Calculated properties

formula, space group, case, method, remark, result, measured
SnZnSeTe, Pm, -, DFT-PBEsol, -, formation enthalpy -0.30 eV/atom, -
Pd3In, Pm-3m, [001] axis strained uniaxially by +1%, mBEEF, -, density of states N(E) averaged over approximately E_F ± 0.2 eV 0.781 states/eV per atom; average band velocity magnitude at E_F 3.705 10⁵ m/s; strain energy 0.210 meV per atom; stress along the uniaxial loading direction (positive for tension) 0.438 GPa, -
Sc2InAlN4, Cm, -, DFT-PBEsol, without LO-TO splitting, maximum zone-center phonon frequency (no LO-TO splitting) 645 cm-1, -
BaCO3, R3m, -0.5% biaxial strain in the (0001) plane, DFT-HSE06, -, V/N 15.2 Å³ per atom, unstrained BaCO3 (Pnma): volume = 15.22 Å³/atom (diffraction)